DFT results

FeCo8 (space group I4/mmm), -1.6% uniaxial deformation along [100]
functional: PBEsol+DMFT
largest persistent d-electron local moment in the paramagnet: 1.639 μB
largest instantaneous d-shell moment m_inst: 2.317 μB
quasiparticle mass renormalisation: 2.238

W3Ta2TiAl2 (space group Pm)
functional: AM05
remark: doubtful: it includes the strain energy of another functional's geometry
E_form: -0.11 eV atom⁻¹

CrV2MoN4 (space group P-3m1), +2% biaxial (0001) strain at constant perpendicular cell length
functional: PET-OMAD-S (machine-learned potential)
strain energy per atom: 15.59 meV per atom
average in-plane stress (tensile positive): 13.91 GPa

USn (space group R-3m), +2.4% strain along the [0001] axis, no transverse cell relaxation
functional: WC
remark: doubtful
average electron speed at the Fermi level: 2.365 10⁵ m/s

BaYAgSe3 (space group Cmcm), -2% isotropic strain within the (001) plane
functional: DFT-r2SCAN
volume per atom: 26.4 A^3/atom
lab value: unstrained BaYAgSe3 (Cmcm): volume 26.36 Å³/atom (diffraction)

zinc-blende MnN
functional: DFT-PBEsol
bulk modulus K: 297 GPa
lab value: MnN (I4/mmm): bulk modulus 173 GPa (powder, X-ray diffraction in a diamond anvil cell)

SrCd2F6 (space group C2/m)
functional: DFT-HSE06
volume per atom: 17.6 A^3/atom

CoNiAl2 (space group P4/mmm)
functional: MACE-MPA-0 (machine-learned potential)
E_form: -0.63 eV atom⁻¹